First-principles data

When La2Zn17 (R-3m) is measured, the formation enthalpy is -473.2 kJ/mol, or -0.2581 eV/atom (powder, 298 K, solution calorimetry in liquid tin). According to SevenNet-0 (machine-learned potential), rhombohedral La2Zn17 (space group R-3m) has an E_form of -0.3 eV/atom.
According to DFT (PBEsol), hexagonal Sc5C3N (space group P63mc) has an E_form of -0.7 eV/atom.